DFT results

| compound | symmetry | method | mean atomic volume [Å3/atom] | lab value |
|---|---|---|---|---|
| rhombohedral CaZn$_{2}$TeO$_{6}$ | R3 | HSE | 11.9 | - |
| tetragonal Ti$_{5}$GeSb$_{2}$ | I4/mcm | GGA-PBEsol | 17.1 | - |
| triclinic ordered Li$_{2}$TlAlSe$_{0.5}$S$_{3.5}$ | P1 | GGA-PBEsol | 21.9 | - |
| monoclinic ordered Zr$_{0.5}$Ti$_{0.5}$Pt$_{5}$ | C2/m | EAM (force field) | 15.9 | - |
| monoclinic RbInBr$_{2}$ | C2/c | GGA-PBEsol | 37.2 | - |
| orthorhombic Ba$_{3}$In$_{2}$Ge$_{2}$ | Immm | GGA-PBEsol | 33.2 | - |
| ZrTiAs | I4/mmm | GGA-PBEsol | 17.2 | - |
| monoclinic MoVS$_{3}$Se | Pm | r2SCAN+D3(BJ) | 18.2 | - |
| monoclinic LaH$_{2}$Cl | C2/m | PET-MAD-S 1.6+D3(BJ) (machine-learned potential) | 17.3 | - |
| B4PAsSb2 | R3m | PET-OMAD-S (machine-learned potential) | 15.1 | - |
| tetragonal Sc$_{4}$RhPd$_{3}$ | P4/mmm | GGA-PBEsol | 17.1 | - |
| hexagonal cesium auride oxide (Cs$_{3}$AuO) | P6$_{3}$/mmc | GGA-PBEsol | 36.1 | volume = 37.49 Å³/atom (diffraction) |
| Zr2AuAl2 | P4/mbm | PET-OMat-S (machine-learned potential) | 19.0 | - |
| pyrite lithium superoxide | - | GGA-PBEsol | 9.1 | LiO2 (Fm-3m): volume = 8.59 Å³/atom (diffraction) |
| orthorhombic AgGaTeSe | I2$_{1}$2$_{1}$2$_{1}$ | GGA-PBEsol | 27.0 | - |
| tetragonal VSnO$_{4}$ | I4$_{1}$md | MACE-MPA-0 (machine-learned potential) | 11.4 | - |
| hexagonal AgNiS$_{2}$ | P6$_{3}$/mmc | GGA-PBEsol | 16.9 | - |
| monoclinic TiNb$_{4}$ | C2/m | r²SCAN | 17.8 | - |
| HfGe | Fm-3m | r²SCAN | 19.9 | - |
| Fe2PtCo5Ni | Cm | EAM (force field) | 11.4 | - |
| orthorhombic K$_{2}$Pd$_{2}$CoS$_{4}$ | Fmmm | MACE-MPA-0 (machine-learned potential) | 24.4 | - |
| Y2Ga2Se | C2/m | GGA-PBEsol | 21.5 | - |
| tetragonal MoPt$_{3}$ | I4/mmm | EAM (force field) | 15.4 | - |
| Cd5Se3Te2 | I-4m2 | GGA-PBEsol | 30.4 | - |